First-principles data

According to r2SCAN, a (111)-oriented CoMo surface (Cmme, #67) has a work function of 4.29 eV.
At the r2SCAN level, a (312)-oriented CuNiNb₆ surface (Pm-3, #200) shows a work function of 3.82 eV.
According to r2SCAN, a (010)-oriented Ni₂CoMn₃ surface (C2/m, #12) has a work function of 4.05 eV.
At the r2SCAN level, a (11-20)-oriented SnPbMn₆ surface (P-6m2, #187) shows a work function of 3.96 eV.
At the r2SCAN level, the (010) surface of FeRu2RhAl5 (Cmcm) shows a work function of 3.15 eV.
At the r2SCAN level, a (100)-oriented V₄N₅ surface (I4/m, #87) shows a work function of 4.50 eV.
At the r2SCAN level, a (11-2)-oriented Nb₅HfC₄ surface (C2/m, #12) shows a work function of 3.83 eV.
According to r2SCAN, a (11-20)-oriented Co₂Mn₃ surface (R-3m, #166) has a work function of 4.55 eV.
At the r2SCAN level, a (31-2)-oriented Sn₂Ge surface (C2/m, #12) shows a work function of 4.52 eV.
According to r2SCAN, a (001)-oriented CoLaSi surface (P4/nmm, #129) has a work function of 2.16 eV. Experiment gives CoLaSi (P4/nmm) a work function of 2.7 eV.
According to r2SCAN, a (14-50)-oriented Rh₄Fe₃ surface (R-3, #148) has a work function of 4.74 eV.
At the r²SCAN+rVV10 level, a (312)-oriented Sn₃InSb surface (C2/m, #12) shows a work function of 4.40 eV.